Simulation summary

Measurements on unstrained Mg2Si (Fm-3m) find a volume of 21.34 Å³/atom (diffraction). mBEEF gives β-Mg₂Si ((110)-plane biaxial strain: +1.5%) a V/N of 21.3 Å3/atom.

r²SCAN gives tetragonal GeC in P4₂/mnm a V/N of 12.5 Å3/atom.

HSE gives tetragonal Na₂InGaTe₄ in I4̄ (8 GPa) a V/N of 27.0 Å3/atom.

rSCAN gives CsIrTe2 in P63/mmc a V/N of 30.8 Å3/atom.

GFN1-xTB (tight binding) predicts that Si2C in I-4m2 has a V/N of 14.3 Å3/atom.

Stillinger-Weber (force field) gives hexagonal Cd₃STe₂ in P6₃mc a V/N of 30.7 Å3/atom.

GGA-PBEsol predicts that tetragonal B₂NAs in P4̄m2 (uniaxial [001] strain of +1.6%) has a V/N of 9.5 Å3/atom.

Experiment gives WN (P-6m2) a volume of 10.23 Å³/atom (diffraction). PET-OMAD-S (machine-learned potential) gives cubic WN in Fm3̄m a V/N of 10.0 Å3/atom.

In the lab, TiNiSi (Pnma) shows a volume of 13.19 Å³/atom (diffraction). GGA-PBEsol predicts that TiNiSi in P4/nmm has a V/N of 13.0 Å3/atom.

Experiment gives SrAg5 (P6/mmm) a volume of 21.47 Å³/atom (diffraction). MS-B86bl predicts that SrAg5 in F-43m has a V/N of 21.0 Å3/atom.

GGA-PBEsol gives orthorhombic NbIrCuPt in Pmmm a V/N of 14.4 Å3/atom.

r2SCAN+D4 predicts that trigonal Ca₂CdTe₃ in P3̄m1 has a V/N of 30.7 Å3/atom.